Formula & Space group & observed & Method & Volume [Å3/atom] \\
\hline
Zr$_{15}$N$_{16}$ & P$\bar{1}$ & - & r2SCAN+rVV10 & 12.3 \\
Sc2Ni2Sn & P4/mbm & volume 17.00 Å³/atom (diffraction) & GGA-PBEsol & 16.4 \\
Hf$_{2}$MoHg & Fm$\bar{3}$m & - & r²SCAN & 19.4 \\
HgIBr & Cmc2$_{1}$ & - & r2SCAN+rVV10 & 35.7 \\